Simulation summary

crystal; space group; case; functional; remark; VBM depth below vacuum [eV]; observed
GaSe; P63/mmc; (11-20) surface, 7.7 Å film; GGA-PBE; -; 5.00; GaSe (P-6m2): ionisation energy 5.4 eV (ultraviolet photoemission in ultrahigh vacuum)
lautite (CuAsS); -; (100) surface plane, 22.9 Å slab; GGA-PBE; -; 4.33; -
Zn₃SSeTe; P3m1, No. 156; (112̄0) surface plane, 4.1 Å slab; GGA-PBEsol; -; 5.81; -
MnSiSb2; P3m1; (11-20) surface, 5.9 Å film; vdW-DF2; -; 4.51; -
tetragonal ZrO₂; -; (100) surface plane, 9.0 Å slab; r2SCAN+rVV10; -; 5.38; -
Pt₂SnSe₆; C2/m, No. 12; freestanding sheet, 2 layers thick; rev-vdW-DF2; -; 5.47; -
ZnO; -; (101̄0) surface plane, 8.5 Å slab; GGA-PBEsol; -; 5.79; ionisation energy 7.82 eV ((10-10) face)
CuPt-ordered Ga₂PAs; R3m, No. 160; (112̄0) surface plane, 8.0 Å slab; DFT-LDA; -; 5.16; -
PtSnS₄; P2/m, No. 10; freestanding sheet, 2 layers thick; PBE+D3(BJ); -; 6.08; -
AlYO₃; R3̄c, No. 167; (112̄0) surface plane, 8.0 Å slab; r²SCAN; -; 6.72; -
Ga2CS; R3m; (11-20) surface, 3.5 Å film; PBE+D3(BJ); -; 5.45; -
tetragonal BaO₂; I4/mmm, No. 139; (001) surface plane, 13.8 Å slab; HSE06@PBE; -; 5.72; -
GaCsS₂-mC16; -; (001) surface plane, 11.0 Å slab; HSE06@PBE; -; 6.05; -
Bi₂O₂S; I4/mmm, No. 139; (100) surface plane, 3.8 Å slab; PBE+D3(BJ); -; 4.94; -
Ga₂InSb₃; P3m1, No. 156; (112̄0) surface plane, 6.6 Å slab; revPBE+D3; -; 4.39; -
NiTeSe; P3m1; (11-20) surface, 3.7 Å film; GGA-PBE; -; 4.31; -
SnS₂; Fd3̄m, No. 227; (001) surface plane, 10.5 Å slab; HSE06@PBE; -; 6.65; SnS2 (2H polytype, hexagonal layered, P-3m1): ionisation energy 6.44 eV (single crystal, (001) face, 300 K, XPS valence band and secondary electron cut-off)
GaIn₃Se₄; Cm, No. 8; freestanding sheet, 2 layers thick; r2SCAN+D3(BJ); doubtful; 5.74; -
BN; -; neutral boron vacancy in a sheet, 32-atom host supercell; DFT-LDA; -; 6.20; -
PtS₂; P3̄m1, No. 164; freestanding sheet, 4 layers thick; optB88-vdW; -; 5.61; -
In₂TeSe; R3m, No. 160; freestanding sheet, 3 layers thick; PBE+D4; doubtful; 4.82; -
corundum-type In2O3; R-3c; (10-11) surface, 6.9 Å film; GGA-PBE; -; 7.84; In2O3 (Ia-3): ionisation energy 8.15 eV
3R-MoS2; R3m; sheet, 3 layers; PBE+D3(BJ); doubtful; 5.32; MoS2 (2H monolayer, P63/mmc): ionisation energy 6.02 eV (monolayer, UPS)
AlScN₂; -; film with its surfaces parallel to the (112̄0) planes, ~8 Å slab cut parallel to {110} of the cubic parent structure, with B occupying the outermost Al sites; GGA-PBE; -; 3.67; -